First-principles data

crystal, space group, case, functional, remark, result, measured
orthorhombic Ba2SrHfTi2O9, Cmmm, (001) plane strained biaxially by -2%, MACE-MPA-0 (machine-learned potential), -, "energy relative to the unstrained cell 11.72 meV/atom; mean in-plane stress, positive in tension -7.308 GPa", -
rhombohedral ZnGeN2, R3m, -, SevenNet-0 (machine-learned potential), -, volume 11.9 Å³ per atom, ZnGeN2 (Pna21): volume 11.40 Å³/atom (diffraction)
Ba2YNbO6, Fm-3m, +2% biaxial strain in the (111) plane, HSE06@PBE, -, computed band gap 4.68 eV, "unstrained Ba2YNbO6 (Fm-3m): band gap 3.8 eV (powder, diffuse reflectance)"
triclinic Mn4CoVO8, P-1, -, PBE+U, -, lattice constant a 5.428 Å; lattice constant b 6.247 Å; lattice constant c 10.33 Å, -
AlB2-type TiB2, -, -, DFT (PBEsol), -, lattice constant a 3.018 Å; lattice constant c 3.185 Å; density 4.592 g/cm³; mean distance to the nearest neighbour 1.949 Å; shortest distance from B to its first shell of neighbours 1.742 Å; longest distance from B to its first shell of neighbours 1.742 Å, "a = 3.025, c = 3.226 Å (X-ray powder diffraction), density 4.52 g/cm³ (AlB2 type, X-ray density)"
tetragonal AgLiBeS2, I-4m2, -, SevenNet-0 (machine-learned potential), -, formation energy -0.56 eV per atom, -
LiNbO3-type InFeO3, -, (11-20) plane strained biaxially by +1%, DFT (r2SCAN), not the ground state, lattice constant a 5.332 Å; lattice constant c 14.27 Å; density 6.258 g/cm³; mean distance to the nearest neighbour 1.978 Å; shortest distance from O to its first shell of neighbours 1.936 Å; longest distance from O to its first shell of neighbours 2.251 Å, -
L12 LuAl3, Pm-3m, on the lattice of LuGa3, PET-OMAD-S (machine-learned potential), -, bulk modulus 75 GPa, -
tetragonal Re2Pb, I4/mmm, -, PET-OMAD-S (machine-learned potential), without LO-TO splitting, highest zone-center phonon frequency 203 cm⁻¹, -
orthorhombic BaMnGa4O8, Imm2, -, PBE+U, -, formation energy -2.37 eV per atom, -
WZ GaAs, -, (0001) plane strained biaxially by +1.5%, GFN1-xTB (tight binding), without LO-TO splitting, highest zone-center phonon frequency 207 cm⁻¹, "GaAs (P63mc): highest zone-centre phonon 267 cm⁻¹ (nanostructure, Raman scattering at room temperature)"
trigonal MgZnO2, P3m1, -, GW (G0W0@PBE), -, computed band gap 3.41 eV, "MgZnO2 (alloy, P63mc): band gap 4.5 eV (film)"
Sr3O2Se, P-3m1, -, DFT (PBEsol), -, formation energy -2.41 eV per atom, -
trigonal WMoS2Se2, P3m1, under uniaxial strain of -1% in the [11-20] direction, DFT-LDA, -, volume 18.1 Å³ per atom, -
cubic NbN, Fm-3m, -, DFT (PBE), -, density of states within about 0.2 eV of the Fermi level 0.497 states/eV per atom; mean Fermi velocity 8.185 10⁵ m/s; energy relative to the WC type structure 174.9 meV/atom, -
rhombohedral Zn5S3SeTe, R3m, -, PET-OMat-S (machine-learned potential), -, lowest optical phonon at the zone centre (negative if imaginary) 35.68 cm⁻¹, -
InGaSe2, -, "sheet, under an in-plane biaxial strain of +0.75%", DFT (PBEsol), without LO-TO splitting, highest zone-center phonon frequency 270 cm⁻¹, -
hexagonal NbW2MoSe8, P-6m2, -, r²SCAN+rVV10, -, formation energy -0.73 eV per atom, -
GeBi2Sb2Te7, P3m1, -, rVV10, without LO-TO splitting, highest zone-center phonon frequency 154 cm⁻¹, -
tetragonal Hf4NbN5, I4/mmm, -, DFT (PBE), -, computed band gap 0.00 eV, -
trigonal NbMoSSe3, P3m1, +2% axial strain along [1-100] at fixed cross-section, DFT (PBE), -, density of states within about 0.2 eV of the Fermi level 0.456 states/eV per atom, -
hcp Co, P63/mmc, +1.2% biaxial strain in the (0001) plane, DFT (PBEsol), -, "density of states within about 0.2 eV of the Fermi level 0.854 states/eV per atom; spin polarisation near the Fermi level -62.39 %; largest spin moment on one atom 1.597 μB; energy relative to the unstrained cell 4.311 meV/atom; mean in-plane stress, positive in tension 5.805 GPa", "unstrained Co (P63/mmc): ordered moment 1.71 μB (powder, for Co)"
trigonal ZrTiCl6, P-31m, -, rev-vdW-DF2, -, density of states within about 0.2 eV of the Fermi level 0.519 states/eV per atom; spin polarisation near the Fermi level 78.81 %; largest spin moment on one atom 0.498 μB, -
tetragonal ZrTiO4, I-4m2, (001) plane strained biaxially by -0.8%, DFT (PBEsol), -, computed band gap 2.25 eV, "unstrained ZrTiO4 (alloy, Pbcn): band gap 3.65 eV (diffuse reflectance at room temperature)"
tetragonal Sr2HfZrO6, I4/m, -, DFT (r2SCAN), doubtful, hole mass (harmonic mean over directions) 2.313 m_e, -
tetragonal Ca5OSe4, I4/mmm, -, SevenNet-l3i5 (machine-learned potential), without LO-TO splitting, highest zone-center phonon frequency 383 cm⁻¹, -
CrPSe4, -, "sheet, under an in-plane biaxial strain of +1.2%", DFT (PBEsol), -, "largest spin moment on one atom 2.679 μB; energy relative to the unstrained cell 1.952 meV/atom; mean in-plane stress, positive in tension 0.766 N/m", -
high quartz (SiO2), -, -, DFT (PBEsol), -, energy relative to the P213 structure 4.46 meV/atom, -
monoclinic TiTaAl6, C2/m, -, PET-OMAD-S (machine-learned potential), -, formation energy -0.36 eV per atom, -
tetragonal YGaAl2N4, P-42m, in the ScGaAl2N4 lattice, GW (G0W0@PBE), -, computed smallest direct gap 4.154 eV, -
rhombohedral Pb3Ge2Te5, R-3m, -, DFT-LDA, -, mean electron effective mass 0.10 electron masses, -
hexagonal MnFeSi, P63/mmc, -, MACE-MPA-0 (machine-learned potential), without LO-TO splitting, highest zone-center phonon frequency 331 cm⁻¹, -